Computed values

formula  symmetry  case  functional  remark  result  experiment
monoclinic InGaAl4As6  P2  -  WC  -  calculated maximum gap around the Fermi energy 1.120 eV; calculated E_gap (HOMO-LUMO) 1.120 eV  -
trigonal ordered InP0.5Sb0.5  P3m1  -  PBEsol  -  volume 29.6 Å3/atom  -
cadmium germanium arsenide  -  (110) film, film thickness ~8 Å, plane indexed on the ordered lattice, Bi replacing the outermost As atoms  revPBE  -  EA 3.92 eV  -
aluminum antimonide  -  -  LDA  -  volume 28.4 Å3/atom  volume = 28.86 Å³/atom (diffraction)
trigonal Nb2N3  P-3m1  -  r2SCAN  -  formation enthalpy -0.91 eV/atom  -
triclinic Ga3AlAs2P2  P1  substitutional Pb on the Ga site (site 3 of 3), substituted fraction x = 1/12  r2SCAN+rVV10  -  net spin magnetization integrated over the cell 0.996 μ_B; largest atomic spin magnetic moment 0.113 μ_B  -
Ge3C  P-6m2  (11-20) surface, 9.0 Å film  r2SCAN  -  average DOS within approximately ±0.2 eV of the Fermi level 0.108 states/eV per atom  -
orthorhombic lithium metasilicate(110) surface  Cmc21  t_film = 14.0 Å  PBEsol+D3  doubtful: it includes the strain energy of another functional's geometry  surface energy γ 1.24 J/m2  -
cubic BaSrMgWO6  F-43m  neutral Mg-on-W antisite, 40 atoms per supercell  PBE  -  average nearest-neighbor outward relaxation at the defect site 0.086 Å; greatest distance moved by any host atom 0.087 Å  -
tetragonal ordered Si0.5Ge0.25Sn0.25  P-4m2  substitutional Bi on the Ge site, substituted fraction x = 1/8  PET-OMAD-S (machine-learned potential)  -  substitution energy 1.03 eV  -
Ge5C3  P-43m  -  r2SCAN  -  bulk modulus B_0 139 GPa  -
orthorhombic ordered Ge0.25Si0.75O2  Pmmm  -  LDA  -  formation enthalpy -2.77 eV/atom  -